DFT results

According to r2SCAN meta-GGA, C substituting for N (next to 1 Hf and 5 Zr) in HfZr3N4 [C2/m] (6.25% C) has an a-axis lattice constant of 10.73 Å, a unit-cell parameter b of 3.233 Å, a c of 5.615 Å, an average nearest-neighbor distance at the 6-coordinate dopant site of 2.268 Å and a relative change in volume per atom of 0.567 %.

According to r2SCAN meta-GGA, Ga substituting for Zn in Ca3ZnMnO6 [R-3c] (1 in 4) (remark: not the ground state) has an a-axis lattice constant of 9.110 Å, a c of 10.54 Å, an average nearest-neighbor distance at the 6-coordinate dopant site of 2.041 Å and a relative change in volume per atom of -0.347 %.

At the r2SCAN meta-GGA level, SnGe5 [P21] shows an a-axis lattice constant of 6.045 Å, a unit-cell parameter b of 6.121 Å and a c of 7.291 Å.

At the r2SCAN meta-GGA level, Rb3As2 [C2/c] shows an a-axis lattice constant of 9.074 Å, a unit-cell parameter b of 9.286 Å and a c of 9.119 Å.

At the HSE06 hybrid DFT level, a P-on-S substitution in Mg2OS [Pmmn] (1-in-8 replacement) shows an a-axis lattice constant of 3.487 Å, a unit-cell parameter b of 4.028 Å, a c of 7.911 Å, an average nearest-neighbor distance at the 7-coordinate dopant site of 2.710 Å and a relative change in volume per atom of 0.582 %.

According to HSE06 hybrid DFT, MgCd4S3Te2 [I-4m2] has an a-axis lattice constant of 4.354 Å, a c of 30.38 Å, a ρ of 4.759 g cm⁻³, an average nearest-neighbor distance of 2.631 Å and a shortest interatomic distance of 2.571 Å.

According to r2SCAN+rVV10, As2Se3 [C2/m] has an a-axis lattice constant of 13.66 Å, a unit-cell parameter b of 3.736 Å, a c of 9.489 Å and a conventional-cell β of 94.88 deg. In experiments on As2Se3 (C2/m), a = 13.37, b = 3.73, c = 9.31 Å (powder, diffraction, on the paper's own axes).

At the r2SCAN meta-GGA level, P substituting for S (site 5 of 7) in Cd5Zn3S7Se [P3m1] (1 in 21) shows an a-axis lattice constant of 4.024 Å, a c of 26.82 Å, an average nearest-neighbor distance at the 4-coordinate dopant site of 2.397 Å and a relative change in volume per atom of -0.130 %.

At the r2SCAN meta-GGA level, Cr substituting for V in TaVO5 [Pnma] (1 in 4) shows an a-axis lattice constant of 11.86 Å, a unit-cell parameter b of 5.567 Å, a c of 6.955 Å, an average nearest-neighbor distance at the 4-coordinate dopant site of 1.686 Å and a relative change in volume per atom of -0.284 %.

According to r2SCAN meta-GGA, PdNi4 [I4/m] has an a-axis lattice constant of 5.667 Å, a c of 3.581 Å, a ρ of 9.852 g cm⁻³, an average nearest-neighbor distance of 2.462 Å and a shortest interatomic distance of 2.441 Å.

According to r2SCAN meta-GGA, a Ru-on-Ta substitution in Ta2Si [I4/mcm] (1-in-16 replacement) has an a-axis lattice constant of 6.140 Å, a c of 5.038 Å, an average nearest-neighbor distance at the 15-coordinate dopant site of 2.997 Å and a relative change in volume per atom of -1.130 %.

At the r2SCAN meta-GGA level, Rb2VF2Cl4 [C2/m] shows an a-axis lattice constant of 9.108 Å, a unit-cell parameter b of 10.05 Å and a c of 6.726 Å.

At the HSE06 hybrid DFT level, Cd6ZnTe7 [R3m] shows an a-axis lattice constant of 4.597 Å and a c of 79.01 Å.

According to r2SCAN meta-GGA, a Ti-on-Cr substitution in CuAl2-type Cr2B (1-in-16 replacement) has an a-axis lattice constant of 5.136 Å, a c of 4.282 Å, an average nearest-neighbor distance at the 15-coordinate dopant site of 2.561 Å and a relative change in volume per atom of 1.978 %.

According to r2SCAN meta-GGA, a Zn-on-Al substitution (site 6 of 10) in Ag3Al5 [P3m1] (10% Zn doping) has an a-axis lattice constant of 2.905 Å, a c of 35.79 Å, an average nearest-neighbor distance at the 12-coordinate dopant site of 2.834 Å and a relative change in volume per atom of -0.449 %.

According to r2SCAN meta-GGA, In substituting for Zn in Hg3ZnTe4 [R3m] (1 in 4) has an a-axis lattice constant of 4.606 Å, a c of 45.10 Å, an average nearest-neighbor distance at the 4-coordinate dopant site of 2.894 Å and a relative change in volume per atom of 2.340 %.

At the r2SCAN meta-GGA level, a Zn-on-Ga substitution in Cu2Ga2Se3Te [C2] (1-in-8 replacement) shows an a-axis lattice constant of 12.68 Å, a unit-cell parameter b of 5.687 Å, a c of 5.706 Å, an average nearest-neighbor distance at the 4-coordinate dopant site of 2.491 Å and a relative change in volume per atom of -0.262 %.

According to DFT (PBEsol), Pd3Ni7 [C2/m] has an a-axis lattice constant of 13.01 Å, a unit-cell parameter b of 3.619 Å and a c of 5.100 Å.

According to r2SCAN meta-GGA, Ti3Rh2Cu2Al [Pmm2] has an a-axis lattice constant of 4.309 Å, a unit-cell parameter b of 4.390 Å, a c of 6.155 Å, a ρ of 7.179 g cm⁻³, an average nearest-neighbor distance of 2.500 Å and an average distance from Ti to its 4 nearest neighbors of 2.567 Å.

At the r2SCAN+rVV10 level, WMo3Se4Te4 [Pmm2] shows an a-axis lattice constant of 3.427 Å, a unit-cell parameter b of 13.78 Å and a c of 5.914 Å.

According to r2SCAN meta-GGA, a Sn-on-Ge substitution in Sc4GeN3 [P63/mmc] (16.7% Sn doping) has an a-axis lattice constant of 3.216 Å, a c of 24.03 Å, an average nearest-neighbor distance at the 12-coordinate dopant site of 3.086 Å and a relative change in volume per atom of 0.921 %.

According to r2SCAN meta-GGA, Y4AgIn [P4/mmm] has an a-axis lattice constant of 3.584 Å, a c of 13.20 Å, a ρ of 5.665 g cm⁻³, an average nearest-neighbor distance of 3.204 Å and a shortest interatomic distance of 3.136 Å.

At the r2SCAN meta-GGA level, AuAgSb [F-43m] shows an a-axis lattice constant of 6.485 Å, a ρ of 10.39 g cm⁻³, an average nearest-neighbor distance of 2.808 Å and a shortest interatomic distance of 2.808 Å.

According to r2SCAN meta-GGA, Ba3MgAg2 [P4/mmm] has an a-axis lattice constant of 4.127 Å and a c of 12.90 Å.

At the r2SCAN meta-GGA level, Si substituting for As in AgSnAsTe3 [P21/m] (12.5% Si) shows an a-axis lattice constant of 8.895 Å, a unit-cell parameter b of 4.149 Å, a c of 9.757 Å, an average nearest-neighbor distance at the 6-coordinate dopant site of 2.967 Å and a relative change in volume per atom of -0.340 %.

According to r2SCAN meta-GGA, a Sn-on-P substitution (site 1 of 5) in Ga5AlP5As [P3m1] (1-in-15 replacement) has an a-axis lattice constant of 3.888 Å, a c of 19.36 Å, an average nearest-neighbor distance at the 4-coordinate dopant site of 2.563 Å and a relative change in volume per atom of 2.023 %.

At the r2SCAN meta-GGA level, CsHg2TlTe4 [I222] shows an a-axis lattice constant of 7.430 Å, a unit-cell parameter b of 9.253 Å, a c of 9.855 Å, a ρ of 6.122 g cm⁻³, an average nearest-neighbor distance of 2.852 Å and an average distance from Te to its 2 nearest neighbors of 2.775 Å.

At the DFT (PBEsol) level, a Ni-on-Ru substitution (site 3 of 3) in Ru5Co2 [R-3m] (20% Ni doping) shows an a-axis lattice constant of 2.614 Å, a c of 43.67 Å, an average nearest-neighbor distance at the 12-coordinate dopant site of 2.600 Å and a relative change in volume per atom of -2.947 %.

At the DFT (PBEsol) level, a Na-on-Co substitution in D019 MoCo3 (1-in-18 replacement) shows an a-axis lattice constant of 5.076 Å, a c of 4.070 Å, an average nearest-neighbor distance at the 12-coordinate dopant site of 2.587 Å and a relative change in volume per atom of 2.280 %.

According to r2SCAN meta-GGA, ScRhNi4 [F-43m] has an a-axis lattice constant of 6.693 Å.

According to r2SCAN meta-GGA, Ga substituting for Zn (next to 3 Au, 4 Pt and 5 Zn) in Pt2AuZn6 [C2/m] (1 in 24) has an a-axis lattice constant of 8.577 Å, a unit-cell parameter b of 3.846 Å, a c of 8.262 Å, an average nearest-neighbor distance at the 12-coordinate dopant site of 2.763 Å and a relative change in volume per atom of 0.237 %.

At the DFT (PBEsol) level, As substituting for Ge in Mg2Co2Ge [C2/m] (1 in 6) shows an a-axis lattice constant of 8.318 Å, a unit-cell parameter b of 8.317 Å, a c of 4.194 Å, an average nearest-neighbor distance at the 4-coordinate dopant site of 2.250 Å and a relative change in volume per atom of -0.019 %.